DFT results

With DFT (LDA), we obtain for HfZr2TiO8 (C222) (-2% biaxial strain in the (001) plane) an average volume per atom of 12.9 Å^3/atom.
Calculations on Mo with DFT (LDA) yield an average volume per atom of 15.0 Å^3/atom. Measurements on Mo (Im-3m) find a volume of 15.59 Å³/atom (diffraction).
Calculations on Ta3Cr2HfN6 (Pmm2, #25) with DFT-PBE yield an average volume per atom of 10.5 Å^3/atom.
Calculations on PbSi3Ge4 (Cm, #8) with DFT-r2SCAN yield an average volume per atom of 23.5 Å^3/atom.
Calculations on MoW6 (Fmmm, #69) (-2% biaxial strain parallel to (010)) with DFT-PBE yield an average volume per atom of 15.8 Å^3/atom.
With PET-OMat-S (machine-learned potential), we obtain for CuAuZn2Ge2 (R3m) (-2% uniaxial strain along [0001]) an average volume per atom of 17.8 Å^3/atom.
Calculations on Cu3Ag2Se4 (P-43m, #215) (+0.8% biaxial strain parallel to (001)) with DFT-PBEsol yield an average volume per atom of 21.1 Å^3/atom.
With DFT (LDA), we obtain for GaAl2 (P-3m1) (+2.4% biaxial strain in the (0001) plane) (remark: doubtful: the k-mesh, or the interpolation on it, may be too coarse) an average volume per atom of 16.3 Å^3/atom.
Calculations on Cd4SSeTe2 (Pm, #6) (at 1.5 GPa) with DFT (LDA) yield an average volume per atom of 28.4 Å^3/atom.
Calculations on Pt7TiSi5Ge3 (Pm, #6) (uniaxial strain ∥ [100]: +2.25%) with PET-OMat-S (machine-learned potential) yield an average volume per atom of 16.1 Å^3/atom.
With DFT-PBEsol, we obtain for LiGa2 (P6/mmm) an average volume per atom of 16.3 Å^3/atom.
Calculations on S (P3121) with PET-OMat-S+D3(BJ) (machine-learned potential) yield an average volume per atom of 23.0 Å^3/atom. In the lab, S (Fddd) shows a volume of 26.15 Å³/atom (293 K, diffraction).
Calculations on In2PSb (P3m1, #156) with DFT-PBE yield an average volume per atom of 31.3 Å^3/atom.
With PET-MAD-S 1.6 (machine-learned potential), we obtain for AlPO4 (I-4, #82) (-1% biaxial strain parallel to (001)) an average volume per atom of 15.2 Å^3/atom. As measured, unstrained AlPO4 (I-4) has a volume of 12.94 Å³/atom (diffraction).
Calculations on Zn2SSe (R3m, #160) with DFT-PBE yield an average volume per atom of 21.7 Å^3/atom.
Calculations on CuAu-I ordered GaInAs2 with PET-OMAD-S+D3(BJ) (machine-learned potential) yield an average volume per atom of 24.6 Å^3/atom.
With MACE-MPA-0 (machine-learned potential), we obtain for Cu5Li3O4 (C2, #5) an average volume per atom of 12.9 Å^3/atom.
Calculations on SrLi4N2 (I41/amd, #141) with PET-MAD-S 1.6+D3(BJ) (machine-learned potential) yield an average volume per atom of 13.5 Å^3/atom.
With DFT-PBEsol, we obtain for Cs5Cl3Br2 (Cmmm) (-1% uniaxial strain along [010]) an average volume per atom of 35.5 Å^3/atom.
With MACE-MPA-0 (machine-learned potential), we obtain for PbMg5 (R32, #155) an average volume per atom of 24.0 Å^3/atom.
With DFT-PBEsol, we obtain for ScLiCs2Cl6 (Fm-3m, #225) (at 4 GPa) an average volume per atom of 23.3 Å^3/atom. Experimentally, ScLiCs2Cl6 (R-3m) at ambient pressure has a volume of 27.66 Å³/atom (diffraction).
Calculations on NiPtFe6 (P4/mmm, #123) (-1.5% biaxial strain parallel to (110)) with MACE-MPA-0 (machine-learned potential) yield an average volume per atom of 12.4 Å^3/atom.
Calculations on Ba5V4O15 (P-3m1) with PBE+U yield an average volume per atom of 13.6 Å^3/atom.
Calculations on Ge3Sb2S3Te3 (Cm, #8) with DFT-PBEsol yield an average volume per atom of 25.9 Å^3/atom.